{"compound": "intermetallic Li2Zn", "space_group": "Cmcm", "method": "DFT-HSE06", "calculated energy gap [eV]": 0.00}
{"compound": "fluorite-type LaH2", "space_group": "Fm-3m", "system": "+3% biaxial strain in the (110) plane", "method": "DFT-PBEsol", "calculated energy gap [eV]": 0.00, "expt.": "unstrained LaH2 (Fm-3m): band gap = 0 eV (a metal, no gap)"}
{"compound": "Tl2SnCd2Te4 (thallium tin cadmium telluride)", "space_group": "C2/m", "system": "on the lattice of Tl2SnZn2Te4", "method": "DFT-PBEsol", "remark": "doubtful: the gap is so narrow that the bands may be crossed or inverted", "calculated energy gap [eV]": 0.09}
{"compound": "alpha-SnS", "space_group": "Pnma", "system": "+3% biaxial strain in the (100) plane", "method": "GW (G₀W₀@HSE06)", "remark": "doubtful: the result may owe much to the strain of another method's geometry", "calculated energy gap [eV]": 1.82, "expt.": "unstrained SnS (Pnma): band gap = 1.06 eV (single crystal, 300 K, indirect, XPS and IPES)"}
{"compound": "CsK2Co3Se6 (cesium potassium cobalt selenide)", "space_group": "C2/m", "method": "DFT-PBEsol", "calculated energy gap [eV]": 0.50}
{"compound": "CsAuZnTe2 (cesium gold zinc telluride)", "space_group": "Cmme", "method": "DFT-HSE06", "calculated energy gap [eV]": 2.19}
{"compound": "RuNiZnGa", "space_group": "F-43m", "method": "HISS", "calculated energy gap [eV]": 0.00}
{"compound": "Ag4HClBr2", "space_group": "P2/m", "method": "SOGGA", "calculated energy gap [eV]": 0.00}